Computed values

Q: What does DFT-r2SCAN give for Ga4SbSe3 in I4/mmm?
A: The calculated band gap is 0.00 eV.

Q: What does HSE06+D3 give for TiBr2Cl in Amm2 (-0.5% biaxial strain in the (100) plane)?
A: The volume is 28.1 Å³/atom.

Q: What does DFT-PBEsol give for WPdSi in Pnma?
A: The formation energy is -0.27 eV/atom.

Task: estimate the DFT-r2SCAN result for Sc2MnTeO8 in Cmmm (spins alternating (110) planes).
Answer: largest spin moment on one atom 2.872 μB, median energy of the optical transitions 6.455 eV and energy relative to the ferromagnetic start -2.86 meV per Mn atom

Task: estimate the optPBE-vdW result for NbSnSSe3 in Cm.
Answer: density of states within about 0.2 eV of the Fermi level 0.413 states/eV per atom

Q: What does DFT-r2SCAN give for Pd2CdIn5 in Amm2?
A: The lattice constant a is 8.743 Å, the lattice constant b is 4.005 Å, the lattice constant c is 9.802 Å, the density is 8.702 g/cm³, the mean distance to the nearest neighbour is 2.795 Å and the shortest distance from Cd to its first shell of neighbours is 2.809 Å.

Q: What does DFT-PBEsol give for Mn2PtPdNi2 in P4/mmm (at 6 GPa)?
A: The density of states within about 0.2 eV of the Fermi level is 1.112 states/eV per atom, the spin polarisation near the Fermi level is -9.96 %, the largest spin moment on one atom is 3.484 μB, the magnetocrystalline anisotropy (positive for an easy axis) is 0.253 meV/atom, the magnetocrystalline anisotropy per volume (positive for an easy axis) is 3.233 MJ/m³ and the orbital moment of the most magnetic element is 0.006 μB.

Task: estimate the rMS-RPBEl result for TiNb3Se8 in P-3m1.
Answer: reflectance at 589 nm 26.45 %, refractive index at 589 nm 1.952, extinction coefficient at 589 nm 1.379, refractive index at 193 nm 1.566 and extinction coefficient at 193 nm 1.732

Q: What does PET-MAD-S 1.6 (machine-learned potential) give for ZrNbCAs in P63mc?
A: The energy relative to the P-3m1 order with 10% unlike pairs is 14.11 meV/atom.

Q: What does DFT-PBEsol give for Hg3Zn5S6Se2 in P3m1?
A: The volume is 22.2 Å³/atom.

Q: What does DFT-r2SCAN give for NbWAl10 in P312?
A: The elastic constant C33 is 277.8 GPa, the elastic constant C44 is 103.0 GPa, the Poisson's ratio (Hill average) is 0.201, the longitudinal speed of sound in a polycrystal is 7.265 km/s, the transverse speed of sound in a polycrystal is 4.447 km/s and the elastic Debye temperature is 585.8 K.

Q: What does r2SCAN+rVV10 give for C10H22MnN4O16P4 in P-1 (remark: doubtful)?
A: The electron effective mass is 7.46 m_e.

Q: What does rev-vdW-DF2 give for Hf3PtTe8 in P-3m1?
A: The density of states within about 0.4 eV of the Fermi level is 0.299 states/eV per atom.

Measurements on Ni3Fe (Pm-3m) find an ordered moment of 2.97 μB (for Fe, neutron diffraction).
Task: estimate the DFT (LDA) result for L12 Ni3Fe in Pm-3m.
Answer: density of states within about 0.2 eV of the Fermi level 0.777 states/eV per atom, spin polarisation near the Fermi level -59.00 % and largest spin moment on one atom 2.693 μB

Task: estimate the DFT-PBEsol result for GdNiPb2 in P4/nmm (on the lattice of GdNiSb2).
Answer: density of states within about 0.2 eV of the Fermi level 0.680 states/eV per atom, spin polarisation near the Fermi level -17.75 % and largest spin moment on one atom 6.808 μB

Task: estimate the DFT-HSE06 result for Mn4Pt2CuAu in C222.
Answer: formation energy -0.54 eV/atom

Q: What does DFT-PBEsol give for SnCdSeTe in Pmmm (at 2 GPa)?
A: The reflectance at 589 nm is 53.43 %, the refractive index at 589 nm is 3.359, the extinction coefficient at 589 nm is 3.138, the refractive index at 193 nm is 1.450 and the extinction coefficient at 193 nm is 1.882.

Task: estimate the SevenNet-0 (machine-learned potential) result for Fe2AuPdNi4 in P4/mmm.
Answer: bulk modulus 124 GPa

Task: estimate the DFT-HSE06 result for LaAg2O4 in I41/a (+0.75% biaxial strain in the (001) plane).
Answer: calculated band gap 0.00 eV

Task: estimate the vdW-DF-C09 result for CrFCl2 in Immm (-1% biaxial strain in the (001) plane).
Answer: magnetic moment 0.75 μB/atom

Q: What does PET-OMAD-S (machine-learned potential) give for Cd4Mg2SeTe5 in Cm?
A: The bulk modulus is 39 GPa.

Measurements on PdSe2 (Pbca) at ambient pressure find a volume of 21.20 Å³/atom (diffraction).
Q: What does DFT-r2SCAN give for cubic PdSe2 (at 5 GPa)?
A: The volume is 19.3 Å³/atom.

Q: What does PET-OMAD-S (machine-learned potential) give for ZrTiAs2Se2 in C2/c?
A: The volume is 18.8 Å³/atom.

Q: What does DFT-HSE06 give for BaAl2Ga2O7 in P63/m (at 6 GPa)?
A: The electron effective mass is 0.39 m_e.